Calculated properties

## MnNiAs [Pnma]
r2SCAN results
largest atomic moment: 3.92 μB
magnetisation: 1.12 T
size of the spin polarisation at Fermi level: 78 %
lead of parallel spins over the best other order: 18 meV per magnetic atom

## Fe3AlO6 [P-31c, trigonal]
r²SCAN+U results
largest atomic moment: 3.97 μB
magnetisation: 0.59 T
lead of parallel spins over the best other order: -191 meV per magnetic atom

## La3Ti2O7 [I4/mmm, tetragonal]
r2SCAN results
largest atomic moment: 0.43 μB
magnetisation: 0.00 T
size of the spin polarisation at Fermi level: 0.0 %
lead of parallel spins over the best other order: -20 meV per magnetic atom

## Mn2CoAs [I41/amd, tetragonal]
r2SCAN results
largest atomic moment: 3.94 μB
magnetisation: 0.26 T
size of the spin polarisation at Fermi level: 25 %
lead of parallel spins over the best other order: -96 meV per magnetic atom

## TiCuAl [Cmcm, orthorhombic]
PBE results
largest atomic moment: 0.79 μB
magnetisation: 0.29 T
size of the spin polarisation at Fermi level: 22 %
lead of parallel spins over the best other order: 15.3 meV per magnetic atom

## AgBa2TeO6 [I4/m, tetragonal]
PBE results
largest atomic moment: 0.33 μB
magnetisation: 0.07 T
size of the spin polarisation at Fermi level: 24 %
lead of parallel spins over the best other order: 2 meV per magnetic atom

## Cs4NiAu2O2 [I4/mmm]
PBE results
largest atomic moment: 1.18 μB
magnetisation: 0.00 T
lead of parallel spins over the best other order: -3 meV per magnetic atom

## RbCuCoF7 [Pc, monoclinic]
r²SCAN+U results
largest atomic moment: 3.08 μB
magnetisation: 0.00 T

## Mn2NiBi2 [P63mc, hexagonal]
r2SCAN results
largest atomic moment: 4.09 μB
magnetisation: 0.90 T
size of the spin polarisation at Fermi level: 48 %
lead of parallel spins over the best other order: 95 meV per magnetic atom

## Lu2OsO5 [C2/m]
r2SCAN results
largest atomic moment: 0.52 μB
magnetisation: 0.12 T
size of the spin polarisation at Fermi level: 100 %
lead of parallel spins over the best other order: 0.0 meV per magnetic atom

## Mn2ScMoO6 [R3]
r²SCAN+U results
largest atomic moment: 4.14 μB
magnetisation: 0.10 T
lead of parallel spins over the best other order: -13.5 meV per magnetic atom

## Mn5Ir2PtN [P4/mmm, tetragonal]
r2SCAN results
largest atomic moment: 3.29 μB
magnetisation: 0.00 T
size of the spin polarisation at Fermi level: 0.0 %
lead of parallel spins over the best other order: -307.7 meV per magnetic atom

## CrO(SO4) [C2/c]
r²SCAN+rVV10 results
remark: the magnetic order is undecided
largest atomic moment: 1.71 μB
magnetisation: 0.30 T
size of the spin polarisation at Fermi level: 100 %
lead of parallel spins over the best other order: 1 meV per magnetic atom

## Mg2TcO4 [Imma, orthorhombic]
HSE06 results
largest atomic moment: 1.73 μB
magnetisation: 0.00 T

## KCoCrF6 [F-43m]
r²SCAN+U results
largest atomic moment: 2.65 μB
magnetisation: 0.57 T
lead of parallel spins over the best other order: 9.3 meV per magnetic atom

## NiVO(PO4) [C2/c, monoclinic]
r²SCAN+U results
largest atomic moment: 1.72 μB
magnetisation: 0.53 T
lead of parallel spins over the best other order: 7 meV per magnetic atom

## Sr2FeO3Cl [P4/nmm, tetragonal]
r²SCAN+U+rVV10 results
largest atomic moment: 3.76 μB
magnetisation: 0.00 T
lead of parallel spins over the best other order: -191 meV per magnetic atom
observed: ordered moment = 3.93 μB (for Fe, at 4 K, by neutron diffraction, on a powder)

## YCo3Pt2 [P6/mmm, hexagonal]
r2SCAN results
largest atomic moment: 1.98 μB
magnetisation: 0.68 T
size of the spin polarisation at Fermi level: 73 %
lead of parallel spins over the best other order: 29.3 meV per magnetic atom

## LuZr4Ga3 [Cmcm, orthorhombic]
r2SCAN results
largest atomic moment: 0.26 μB
magnetisation: 0.00 T
size of the spin polarisation at Fermi level: 0.0 %
lead of parallel spins over the best other order: -7 meV per magnetic atom

## Sr2BiRuO6 [P21/c]
r2SCAN results
largest atomic moment: 1.61 μB
magnetisation: 0.00 T
lead of parallel spins over the best other order: -24 meV per magnetic atom

## EuGa4 [I4/mmm]
PBE results
largest atomic moment: 6.81 μB
magnetisation: 0.77 T
size of the spin polarisation at Fermi level: 36 %
lead of parallel spins over the best other order: 1 meV per magnetic atom
observed: saturation moment per atom = 1.4 μB (BaAl4-type tetragonal, single crystal, in a saturating field, 2 K, isothermal magnetisation)

## TlSr3Fe4O12 [Amm2, orthorhombic]
r²SCAN+U results
remark: the magnetic order is undecided
largest atomic moment: 3.72 μB
magnetisation: 0.37 T
size of the spin polarisation at Fermi level: 33 %
lead of parallel spins over the best other order: -11 meV per magnetic atom

## NiCoF6 [P21/c, monoclinic]
r²SCAN+U results
largest atomic moment: 3.09 μB
magnetisation: 0.00 T

## U3TaN4 [I4/mmm, tetragonal]
r2SCAN results
largest atomic moment: 1.35 μB
magnetisation: 0.48 T
size of the spin polarisation at Fermi level: 60 %
lead of parallel spins over the best other order: 5 meV per magnetic atom